Calculated properties

B2 NiBe
functional: GGA-PBE
volume per atom: 8.9 Å³/atom

Na3Al7P8 in P-3m1
functional: r2SCAN+rVV10
theoretical lowest direct bandgap: 1.29 eV

α-TiNI
functional: r2SCAN+D3
volume per atom: 20.8 Å³/atom
measured: volume = 20.68 Å³/atom (diffraction)

ordered Na2.5Li0.5Sb in P-4m2
functional: r²SCAN
magnetic moment: 0.00 μB/atom

LiLaO2 in P21/c, compare: mixture
functional: RPBE against the same mixture
ΔE_RPBE vs. competing-phase mixture: 39 meV atom⁻¹

RbAuO2 in Cmcm
functional: HSE
theoretical lowest direct bandgap: 3.85 eV
density: 5.90 g/cm3
E_compound − E_competing phases: -113 meV atom⁻¹
measured: density = 6.2 g/cm³ (KCuO2 type, X-ray diffraction)

YbThB4C4 in P4/m
functional: r²SCAN
density: 7.65 g/cm3
E_compound − E_competing phases: 16 meV atom⁻¹
E_coh: 6.79 eV atom⁻¹
density of states at the Fermi level: 0.27 per eV per atom

CuCrO(AsO4) in C2/c
functional: r2SCAN+U
ΔHf: -1.56 eV atom⁻¹